Computed values

ReAu5Bi3Sb9 (P-3) by DFT (r2SCAN) => average volume per atom 25.5 Å³/atom
WCoB (Pnma) by DFT (r2SCAN) => ρ_calc 13.94 g cm⁻³, energy above the lowest-energy combination of other phases -18 meV per atom, cohesive energy per atom 6.65 eV atom⁻¹, electronic density of states at the Fermi level N(E_F) 0.20 per eV per atom [expt.: density 13.69 g/cm³]
Ta4C3 (R3m) by DFT (r2SCAN) => calculated band gap E_g 0.00 eV
AgHg2GaS4 (I-42m) by DFT (r2SCAN) => ρ_calc 6.19 g cm⁻³, energy above the lowest-energy combination of other phases 19 meV per atom, cohesive energy per atom 2.71 eV atom⁻¹
(1 0 2) CdZnTe2 surface (I-42d) by DFT (r2SCAN) => E_surf 0.29 J/m^2
InAl2Sb3 (Cc), (010) surface by r²SCAN+rVV10 => E_surf 0.66 J/m^2
inverse spinel magnesium aluminate (P4122) by DFT (r2SCAN) => calculated smallest direct gap 6.11 eV
(10-14) AgAl4 surface (R-3m) by DFT (r2SCAN) => work function φ 4.15 eV
Zr4V4Ge3Si (Pmmn) by DFT (r2SCAN) => bulk modulus K 140 GPa
aluminum antimonate (I41md), F_i center by r²SCAN, against HSE06's band edges => position of the defect's donor level below E_CBM 1.29 eV, acceptor CTL w.r.t. VBM 2.16 eV, depth of the deepest CTL from the closest band edge 1.29 eV
Ge(SeO3)2 (Pa-3) by hybrid DFT (HSE06) => calculated smallest direct gap 5.31 eV, calculated E_g (with SOC) 5.24 eV [expt.: Ge(SeO3)2 (P21/c): band gap 5.27 eV (powder, optical diffuse reflectance)]
(0 0 1) YGeTe surface (P4/nmm) by optB86b-vdW => work function φ 5.50 eV
Ac4AsP3 (Pm-3m) by r²SCAN+rVV10 => E_form -1.75 eV atom⁻¹
(1 1 2) Rh2TiIn surface (I4/mmm) by DFT (r2SCAN) => E_surf 1.57 J/m^2
SrZnOTe (P63mc) by HSEsol => average volume per atom 22.8 Å³/atom
In4Al4SbAs7 (P2221), H_i center by the study of a defect (r²SCAN+rVV10, against HSE06's band edges) => energy of formation of the defect with the Fermi energy at the gap centre, in the growth limit that favours it 1.85 eV
Li3TeF (Pm-3m) by DFT (r2SCAN) => bulk modulus K 42 GPa
(0 1 0) NiCu10ZnGe4 surface (P21/m), non-spin-polarized by DFT (r2SCAN) => work function φ 4.77 eV
YbNi2 (Fd-3m) by DFT (r2SCAN) => average volume per atom 14.8 Å³/atom [expt.: volume 14.91 Å³/atom (diffraction)]
Th5Sn2As4N4 (R-3m) by r²SCAN+rVV10 => weighted surface energy of the Wulff shape 0.58 J/m^2, surface area fraction of the dominant form on the equilibrium crystal shape 56 %, equilibrium crystal shape (ECS) flatness 2.65, elongation of the equilibrium crystal shape 1, equilibrium morphology sphericity 0.73, nanoparticle formation energy (size 5 nm) -1.382 eV atom⁻¹
magnesium fluoride (Pnma) by hybrid DFT (HSE06) => calculated band gap E_g 9.23 eV [expt.: MgF2 (P42/mnm): band gap 12.0 eV]
SrBe4O5 (C2) by DFT (r2SCAN) => average volume per atom 9.6 Å³/atom
Li2H4SeO6 (C2/m) by r²SCAN+D4 => bulk modulus K 57 GPa
(1 1 0) KBaPtBi surface (Ama2) by HSE06, as a correction to r²SCAN+rVV10 (remark: a learned potential puts a cut that couldn't be used 0.22 J/m² lower; the crystal distorts in a learned potential) => ionisation energy (IE) of the most stable crystal face calculated with HSE06 2.87 eV, HSE06 electron affinity 2.05 eV
Sc2PdSb2 (R3m) by r²SCAN+rVV10 => shear modulus G 40 GPa, E-modulus 104 GPa
TiFeCoAl (F-43m) by DFT (r2SCAN) => average volume per atom 11.9 Å³/atom
RaTiO3 (Pm-3m), (211) surface by r²SCAN+rVV10 => ionization potential 5.86 eV
YFe11Si (Imm2) by DFT-PBEsol => E_form -0.11 eV atom⁻¹
PbPa2O6 (Immm) by DFT (r2SCAN) => E_form -3.30 eV atom⁻¹
α-quartz-type FePO4 (P3121) by DFT (r2SCAN) => shear modulus G 18 GPa, E-modulus 44 GPa
Zn2SnSiAs4 (I-4) by hybrid DFT (HSE06) => calculated smallest direct gap 1.44 eV, calculated E_g (with SOC) 1.33 eV
CuTi3S6 (P-31m) by DFT (r2SCAN) => shear modulus G 39 GPa, E-modulus 100 GPa